Within r2SCAN+rVV10, orthorhombic SrZnO2 (strontium zinc oxide) [Pnma, orthorhombic] is found to have a crystal density of 5.66 g/cm3, a ΔE vs. competing phases of -14 meV per atom and a cohesive energy per atom of 4.71 eV atom⁻¹.

cubic intermetallic Li2Ta3Os2Al [Pn-3m, cubic] was studied in PBE, where its net magnetic moment μ equals 0.00 μB per atom.

RbFeTe2 [F222] was studied in r2SCAN+rVV10, where its net magnetic moment μ equals 0.00 μB per atom.

orthorhombic TiCuB (titanium copper boride) [Pnma, orthorhombic] was studied in r²SCAN, where its crystal density equals 6.29 g/cm3, its ΔE vs. competing phases equals 194 meV per atom, its cohesive energy per atom equals 5.35 eV atom⁻¹ and its density of states at the Fermi energy equals 0.15 per eV per atom.

tetragonal LaMn2Si2 (lanthanum manganese silicide) [I4/mmm, tetragonal] (double counting: fixed, kelvin: 600) was studied in PBEsol+DMFT at 600 K with a fixed double counting, paramagnetic, where its DMFT-calculated electronic gap of the paramagnet equals 0.0 eV, its max. long-lived local moment m_z (DMFT, PM phase) equals 3.0 Bohr magnetons and its largest single-axis instantaneous local moment from dynamical mean-field theory equals 3.33 Bohr magnetons.

tetragonal HfNi3H4 (hafnium nickel hydride) [I-42m, tetragonal] was studied in r²SCAN, where its crystal density equals 9.75 g/cm3, its ΔE vs. competing phases equals 18 meV per atom, its cohesive energy per atom equals 3.97 eV atom⁻¹ and its density of states at the Fermi energy equals 0.16 per eV per atom.

Within r2SCAN+D4, AsOCl3 [Pnma] is found to have a formation energy from the elements of -0.81 eV atom⁻¹.

tetragonal Bi2O3 (bismuth trioxide) [P4/nmm, tetragonal] was studied in optB86b-vdW, where its cell volume per atom equals 15.8 Å^3/atom. As measured, Bi2O3 (P-421c) has a volume of 16.88 Å³/atom (diffraction).

Within r²SCAN, K2SrTa2O7 [I4/mmm] (no spin) is found to have a formation energy from the elements of -3.01 eV atom⁻¹.

Within r2SCAN+rVV10, tetragonal Mn3Ba2P2O2 [I4/mmm, tetragonal] is found to have a maximum atomic magnetic moment μ_max of 3.84 Bohr magnetons, a magnetization of 0.00 T, a magnitude of the spin polarisation P at the Fermi energy of 0.0 % and an energy of the lowest non-ferromagnetic order relative to the ferromagnetic state of -342 meV per magnetic atom.

Within r²SCAN, HgF [I4/mmm] is found to have a shear modulus μ of 16 GPa and a tensile modulus of 43 GPa.

Within r²SCAN, cubic AgTaO3 (silver tantalate) [Im-3, cubic] is found to have a calculated energy gap of 1.97 eV.

Within PBE, orthorhombic intermetallic LaNi2Al3 [Cmcm, orthorhombic] is found to have a bulk modulus B of 98 GPa.

La2RhIr [Amm2] was studied in r²SCAN, where its shear modulus μ equals 21 GPa and its tensile modulus equals 59 GPa.

Within r2SCAN+U, V5F12 [C2/m] is found to have a formation energy from the elements of -3.07 eV atom⁻¹.

Within r2SCAN+U, monoclinic NaCrO5S [C2/c, monoclinic] is found to have a maximum atomic magnetic moment μ_max of 2.20 Bohr magnetons, a magnetization of 0.00 T and an energy of the lowest non-ferromagnetic order relative to the ferromagnetic state of -65.2 meV per magnetic atom.